First-principles data

We ran M06-SX on SnZn4Si3P8 [C2] (remark: doubtful: it includes the strain energy of another functional's geometry) and found that its energy of mixing from ZnSnP2 and ZnSiP2 in the I-42d structure is 12.61 meV/atom. When AgAlSiSe4 [I-4] is calculated with r²SCAN, the volume is 24.7 Å³ per atom. When the IrSrGe3 (100) surface [I4mm] (8.9 Å film) is calculated with HSE (remark: doubtful: it includes the strain energy of another functional's geometry), the surface energy is 0.95 J/m². When the Zn6CaSr5 (100) surface [Cmmm] (8.0 Å film) is calculated with HSE (remark: doubtful: it includes the strain energy of another functional's geometry), the surface energy is 0.58 J/m². When ZnNi4 [I4/m] is calculated with r²SCAN, the lattice constant a is 5.565 Å, the lattice constant c is 3.523 Å, the density is 9.137 g/cm³, the mean distance to the nearest neighbour is 2.457 Å and the shortest distance between two atoms is 2.450 Å. We ran SOGGA on the Heusler AlCo2Nb (110) surface [Fm-3m] (4.2 Å film) and found that its work function is 4.40 eV. When the Cr_Sn defect (site 2 of 2) in Sn2Hf3S5Se5 [P3m1] (1 in 6) is calculated with rVV10, the substitution energy is -0.17 eV. We ran HSE on the Fe_Si defect (site 1 of 2) in two-layer pseudowollastonite (CaSiO3) (1 in 6) and found that its substitution energy is 5.87 eV. When Ag4Au [I4/mmm] is calculated with HSE (remark: doubtful: it includes the strain energy of another functional's geometry), the formation energy is -0.02 eV per atom. We ran GGA-PBEsol on L10 FePt [P4/mmm] and found that its volume is 13.4 Å³ per atom. In the lab, it shows a volume of 13.80 Å³/atom (diffraction). When the Sb_Cd defect (next to 3 S and 1 Se) in Cd3Mg3S2Se4 [P3m1] (1 in 12) is calculated with GGA-PBEsol, the substitution energy is 2.46 eV. We ran HSE12s on the (10-10) surface of Sc4RhInGa2 [R-3m] (5.5 Å film) and found that its work function is 3.53 eV.